La3CoNi2Hg (Cmcm) by PBE => maximum local spin moment 0.000 Bohr magnetons
rhombohedral Mn3WO6 (manganese tungsten oxide) (R3) by LAK => maximum local spin moment 4.410 Bohr magnetons [experimental value: ordered moment 4.4 μB (Ni3TeO6-type, for Mn, 5 K, neutron powder diffraction)]
Cr4OS3Cl4 (Pmm2), on the lattice of Cr4OS3Br4 by rev-vdW-DF2 => maximum local spin moment 3.002 Bohr magnetons
tetragonal Sr2ZrMnO6 (strontium zirconium manganese oxide) (P4/mmm) by PBEsol => maximum local spin moment 2.686 Bohr magnetons
rhombohedral LaFeS3 (lanthanum iron sulfide) (R3m) by LAK => maximum local spin moment 3.502 Bohr magnetons
orthorhombic MnNiF4 (manganese nickel fluoride) (Cmmm) by PBE => maximum local spin moment 4.472 Bohr magnetons
orthorhombic KNaNiF4 (potassium sodium nickel fluoride) (Fmm2), +2% biaxial strain in the (110) plane, other dimensions held by r2SCAN => maximum local spin moment 1.710 Bohr magnetons, elastic strain energy 3.251 meV atom⁻¹, mean in-plane stress σ_∥ (positive = tensile) 2.322 GPa
tetragonal Mn-Co-Pt compound MnCo6Pt (P4/mmm), +1.5% biaxial strain in the (100) plane by PBE+rVV10L => maximum local spin moment 2.225 Bohr magnetons
hexagonal Mn-Cu-In compound MnCu4In (P6_3mc) by PBE => maximum local spin moment 3.950 Bohr magnetons [experimental value: ordered moment 4.5 μB (for Mn, at 22 K, by neutron diffraction)]
cubic HgCo5O8 (mercury cobalt oxide) (F-43m) by PBE+U => maximum local spin moment 2.680 Bohr magnetons
rhombohedral CaFe3Mn4O12 (calcium iron manganese oxide) (R-3) by PBE+U => maximum local spin moment 4.260 Bohr magnetons
orthorhombic NiAl4O7 (nickel aluminum oxide) (Cmcm) by PBE+U => maximum local spin moment 1.820 Bohr magnetons
tetragonal NbCo2P (niobium cobalt phosphide) (I4_1/amd) by PBE => maximum local spin moment 1.040 Bohr magnetons
orthorhombic Fe2GeO5 (Cmc2_1) by r2SCAN => maximum local spin moment 4.030 Bohr magnetons
YVO3 (P63/mmc) by PBE => maximum local spin moment 1.403 Bohr magnetons [experimental value: YVO3 (low-temperature perovskite phase (below 75 K), Pnma): ordered moment 1.72 μB (single crystal, for V, neutron diffraction magnetic refinement)]
CoCrO4 (Pnma), +3% shear strain between [001] and [100] by PBEsol => maximum local spin moment 0.622 Bohr magnetons, elastic strain energy 1.649 meV atom⁻¹, shear stress 1.723 GPa